Volume: theory against experiment

### Bi2GeTe4 (R-3m)
| source | value | notes |
|---|---|---|
| DFT-PBE | 32.07 Å³/atom | calculated |
| optB88-vdW | 33.3 Å³/atom | calculated |
| DFT (LDA) | 30.97 Å³/atom | calculated |
| SCAN+rVV10 | 31.93 Å³/atom | calculated |
| DFT-r2SCAN | 33.67 Å³/atom | calculated |
| optPBE-vdW | 34.15 Å³/atom | calculated |
| vdW-DF-C09 | 31.77 Å³/atom | calculated |
| GFN1-xTB (tight binding) | 28.13 Å³/atom | calculated |
| expt. | 29.61 Å³/atom | diffraction |

### orthorhombic CsMnO4
| source | value | notes |
|---|---|---|
| DFT-PBEsol | 18.81 Å³/atom | calculated |
| r²SCAN+rVV10 | 18.18 Å³/atom | calculated |
| DFT-r2SCAN | 19.22 Å³/atom | calculated |
| DFT-HSE06 | 20.39 Å³/atom | calculated |
| expt. | 19.32 Å³/atom | diffraction |

### C6H2K2N2O4 (Pnma)
| source | value | notes |
|---|---|---|
| r²SCAN+rVV10 | 11.72 Å³/atom | calculated |
| expt. | 12.24 Å³/atom | 293 K, diffraction |

### Rh2VSn (Fm-3m)
| source | value | notes |
|---|---|---|
| PET-OMat-S (machine-learned potential) | 15.63 Å³/atom | calculated |
| DFT-r2SCAN | 15.42 Å³/atom | calculated |
| DFT-PBEsol | 15.18 Å³/atom | calculated |
| DFT-PBE | 15.68 Å³/atom | calculated |
| expt. | 14.84 Å³/atom | diffraction |

### DyPdTl (P-62m)
| source | value | notes |
|---|---|---|
| DFT-PBE | 22.56 Å³/atom | calculated |
| DFT-r2SCAN | 21.92 Å³/atom | calculated |
| expt. | 21.39 Å³/atom | diffraction |

### C51H33Cl3O4S4 (P1)
| source | value | notes |
|---|---|---|
| HSE06+D3 | 10.86 Å³/atom | calculated |
| PET-OMat-S+D3(BJ) (machine-learned potential) | 10.82 Å³/atom | calculated |
| rVV10 | 10.67 Å³/atom | calculated |
| expt. | 11.00 Å³/atom | 150 K, diffraction |

### C10H8N14O10 (P-1)
| source | value | notes |
|---|---|---|
| r²SCAN+rVV10 | 10 Å³/atom | calculated |
| expt. | 10.41 Å³/atom | 173 K, diffraction |

### double perovskite Sr2CuTeO6
| source | value | notes |
|---|---|---|
| DFT-PBE | 13.07 Å³/atom | calculated |
| DFT-PBEsol | 12.47 Å³/atom | calculated |
| MACE-MPA-0 (machine-learned potential) | 13.13 Å³/atom | calculated |
| DFT-r2SCAN | 12.56 Å³/atom | calculated |
| DFT-HSE06 | 12.54 Å³/atom | calculated |
| r²SCAN+U | 12.56 Å³/atom | calculated |
| LAK | 12.87 Å³/atom | calculated |
| r²SCAN+U+rVV10 | 12.42 Å³/atom | calculated |
| expt. | 12.49 Å³/atom | diffraction |

### Na2Ni(C5O5)2·6H2O (P-1)
| source | value | notes |
|---|---|---|
| r²SCAN+U+rVV10 | 9.82 Å³/atom | calculated |
| expt. | 10.29 Å³/atom | 295 K, diffraction |

### GdPS (Pnma)
| source | value | notes |
|---|---|---|
| DFT-r2SCAN | 20.57 Å³/atom | calculated |
| expt. | 20.23 Å³/atom | diffraction |

### C12H26N6O8 (P-1)
| source | value | notes |
|---|---|---|
| r²SCAN+rVV10 | 7.81 Å³/atom | calculated |
| expt. | 8.24 Å³/atom | 100 K, diffraction |

### Ag7NbS6 (Pc)
| source | value | notes |
|---|---|---|
| DFT-r2SCAN | 21.26 Å³/atom | calculated |
| DFT-HSE06 | 22.11 Å³/atom | calculated |
| expt. | 20.50 Å³/atom | diffraction |